* monoclinic CaGaSnN₃ [Cc]: HSE06 hybrid DFT net spin moment 0.00 μB per atom
* trigonal Hf₁₆Ta₄TlC₁₆Sb₈(0001) slab [P3̄m1]: r2SCAN+rVV10 specific surface energy 0.19 J m⁻²
* Mg3(PO4)2 [P21/c]: DD-r2SCANH DD-r²SCANH direct–fundamental gap difference Eg,dir − Eg 0.03 eV
* rhombohedral Sr₄SnO₆ [R3̄c], neutral V_O center: r2SCAN meta-GGA change in total cell magnetization due to one vacancy 0.00 Bohr magnetons
* trigonal OsC₃O₃Cl₂ [P3₁]: PBE0 heat of formation -0.84 eV/atom
* tetragonal ScHfSi(001) slab [P4/nmm]: r2SCAN meta-GGA specific surface energy 1.06 J m⁻²
* triclinic Si₅As₆O₂₅ [P1̄], neutral V_O center, in the oxygen-rich limit: r2SCAN meta-GGA E_f 1.43 eV
* orthorhombic AgInTeS [I2₁2₁2₁]: the study of doping limits (r2SCAN+rVV10, against HSE06's band edges) n-type pinning energy below the CBM 0.12 eV, p-type pinning level E_pin − E_VBM 0.22 eV
* monoclinic Hf₂SnO₅ [P2₁/c]: HSE06 hybrid DFT atomic volume 13.2 Å3/atom
* hexagonal Be₉Sc₂N₈ [P6₃/mmc]: r2SCAN meta-GGA theoretical density 3.18 g/cm³, energy relative to the most stable decomposition products 82 meV/atom, atomization energy per atom 5.58 eV/atom
* Ca6SnO8 [Fm-3m]: HSE06 hybrid DFT computed minimum direct band gap 4.94 eV, theoretical density 3.75 g/cm³, energy relative to the most stable decomposition products 3 meV/atom
* Mn3Bi [Cmcm]: r2SCAN meta-GGA heat of formation 0.01 eV/atom
* Pa5N7Te3 [P4/nmm]: r2SCAN meta-GGA theoretical density 10.14 g/cm³, energy relative to the most stable decomposition products 12 meV/atom, atomization energy per atom 6.53 eV/atom, total DOS at the Fermi energy 0.31 per eV per atom
* Ca2InThTe4 [I4/mmm]: r2SCAN+rVV10 shear modulus 23 GPa, elastic modulus 60 GPa
* tetragonal Co₂Ni₂Pt₅(109) slab [I4/mmm]: r2SCAN meta-GGA r2SCAN E_ads(H₂O, molecular) -0.59 eV
* HfNbO4 [C2/c]: r2SCAN meta-GGA atomic volume 11.1 Å3/atom
* orthorhombic Hf₃Mo₂Si₄ [P2₁2₁2₁]: r2SCAN meta-GGA compression modulus 185 GPa
* SrLa3Cr2Ru2O12 [P1]: r2SCAN meta-GGA largest site-resolved magnetic moment 2.29 Bohr magnetons
* triclinic GdGa₁₈B₅N₂₄(232̄) slab [P1]: r2SCAN meta-GGA specific surface energy 1.57 J m⁻²
* triclinic TlBa₆Sr₆(O₂)₁₃ [P1̄]: HSE06 hybrid DFT computed VBM–CBM gap 2.31 eV
* orthorhombic ordered Sb₂Te₀.₅Se₂.₅ [Pmn2₁], elements: metals: r2SCAN+rVV10 minimum swap energy ΔE_swap over pairs of unlike atoms 1.33 eV
* rock-salt GaN [Fm3̄m]: r2SCAN meta-GGA computed VBM–CBM gap 1.16 eV [experiment: GaN (wurtzite, P63mc): band gap 3.39 eV (298 K)]
* orthorhombic ThNi [Cmcm]: r2SCAN meta-GGA atomic volume 21.6 Å3/atom [experiment: ThNi (Pnma): volume 21.61 Å³/atom (diffraction)]
* orthorhombic Fe₃Co₅NiGaSi₂ [Pmn2₁]: r2SCAN meta-GGA compression modulus 205 GPa
* monoclinic CaCe₂NdAl₃SiO₁₂ [C2/c]: r2SCAN+U (remark: 4f levels left out) computed VBM–CBM gap 1.85 eV
* rhombohedral GaTa₄Te₈ [R3m]: r2SCAN meta-GGA (remark: the magnetic order is undecided) net spin moment 0.08 μB per atom
* tetragonal AuAl₃P₂Te₂ [P4̄m2]: r2SCAN+rVV10 net spin moment 0.00 μB per atom
* orthorhombic SrNb₂Se₄ [Cmm2]: r2SCAN+rVV10 computed VBM–CBM gap 0.72 eV
* orthorhombic CaCu₂Ga₅ [Immm]: r2SCAN meta-GGA theoretical density 6.29 g/cm³, energy relative to the most stable decomposition products 34 meV/atom, atomization energy per atom 3.29 eV/atom, total DOS at the Fermi energy 0.26 per eV per atom
* β-Li₃N(101̄1) slab: r2SCAN meta-GGA specific surface energy 0.81 J m⁻²
* monoclinic Ag₅Fe₄Ga₃Se₁₂ [C2]: r2SCAN meta-GGA shear modulus 16 GPa, elastic modulus 44 GPa
* tetragonal BaPd₂Be [I4/mmm]: a learned potential, on a structure that the potential relaxed and DFT didn't volume of the MLFF-optimized structure without DFT optimization 22.21 Å3/atom, MLIP formation energy (MLIP-relaxed structure, no DFT relaxation) -0.429 eV/atom, energy relative to competing phases from a machine-learning potential, on a geometry optimized with the potential but not with DFT 176 meV/atom